Calculated properties

formula  symmetry  system  theory  remark  highest-frequency Γ mode without LO–TO splitting [cm⁻¹]  expt.
SrCd2As2  P-3m1  -  DFT-PBEsol  without LO-TO splitting  170  -
Ba₂SrTi₃O₉  Cmmm, no. 65  -  SevenNet-l3i5 (machine-learned potential)  without LO-TO splitting  704  -
ordered Si₀.₅Ge₀.₅  P3̄m1, no. 164  under biaxial strain of +4.5% in the (0001) plane, other dimensions fixed  Tersoff (force field)  without LO-TO splitting  434  Si0.5Ge0.5 (diamond-type random alloy, Fd-3m): highest zone-centre phonon = 490 cm⁻¹ (film, 300 K, Raman scattering)
ordered In₀.₅Al₀.₅P₀.₂₅Sb₀.₂₅As₀.₅  C2, no. 5  -  PET-OMAD-S (machine-learned potential)  without LO-TO splitting  406  -
GaN (gallium nitride)  P6̄m2, no. 187  -  rev-vdW-DF2  without LO-TO splitting  710  GaN (F-43m): highest zone-centre phonon = 552 cm⁻¹
Sc₂InN₃  P3̄m1, no. 164  -  DFT-PBEsol  without LO-TO splitting  615  -
TaCo2  Fd-3m  -  EAM (force field)  without LO-TO splitting  424  -
CuAlTe2  P3m1  +1% biaxial strain in the (0001) plane  DFT-PBEsol  without LO-TO splitting  354  -